First-principles data

HSE run on CrVO4-type InPO4 (Cmcm) finished: calculated smallest valence-to-conduction band separation at the same k-point = 4.83 eV
r²SCAN run on GaPdDy (Pnma) finished: orientationally averaged coefficient of linear thermal expansion αL at 300 K from fully quasiharmonic r²SCAN calculations = 14.1 ppm/°C, r²SCAN fraction of the positive part of CTE(300 K) compensated by modes with γi < 0 = 0.0 %
r²SCAN run on CaFe2As2 (I4/mmm) finished: net magnetization = 0.0 μB per atom
rev-vdW-DF2 run on Ga2MgSb2Te (P6_3/mmc) finished: ρ = 4.79 g cm⁻³, energy above the lowest-energy combination of other phases = 226 meV atom⁻¹, D(EF) = 0.30 per eV per atom
HSE run on KSbS2 (P2_1/c) finished: calculated energy gap = 2.3 eV; vs measured: KSbS2 (C2/c): band gap 1.67 eV (polycrystal, 300 K, database entry flagged as not calculated)
r²SCAN run on NdAl3B4O12 (R32) finished: largest eigenvalue of κ_lat (r2SCAN, phonon BTE, T = 300 K) = 10.25 W/(m K), r2SCAN BTE mean free path Λ50 at 50% thermal conductivity accumulation at 300 K = 22.8 nm, average LTC at 300 K excluding isotope scattering, from r2SCAN Boltzmann transport calculations = 10.17 W/(m K), Γ_4ph/Γ_total of heat-carrying phonons at 300 K (r2SCAN, BTE) = 7 %, lattice thermal conductivity along the a axis at 300 K from the Boltzmann transport equation with r2SCAN = 10.25 W/(m K), κph(300 K) parallel to b from the Peierls–Boltzmann equation at the r²SCAN level = 10.25 W/(m K)
r²SCAN run on zinc-blende AlP (F-43m) finished: εs = 10; vs measured: static permittivity 9.8 (300 K)
anisotropic Eliashberg theory in PBEsol run on Y2ON (I41/amd) finished: anisotropic Eliashberg Tc = 0.5 K